DFT results

r2SCAN+U predicts that Co2O(PO4) in P4122 has a volume of 11 Å³ per atom.
In the lab, Ba2CuF6 (Cmce) shows a volume of 15.09 Å³/atom (diffraction). PBE gives Ba2CuF6 in Cmce a volume of 16 Å³ per atom.
r2SCAN+rVV10 gives Tl$_4$CaTe$_3$ in No. 140 a volume of 32 Å³ per atom.
r2SCAN gives V$_2$H in No. 141 a volume of 9 Å³ per atom.
PBE predicts that Mo$_2$ReB$_3$ in No. 63 has a volume of 10 Å³ per atom.
r2SCAN predicts that Y$_2$NiAl$_4$Si$_2$ in No. 139 has a volume of 18 Å³ per atom.
r2SCAN predicts that Mn$_{10}$Fe$_{10}$B$_{19}$ in No. 1 has a volume of 8 Å³ per atom.
Experimentally, MnF2 (P42/mnm) has a volume of 13.11 Å³/atom (diffraction). r2SCAN+U predicts that MnF$_2$ in No. 2 has a volume of 13 Å³ per atom.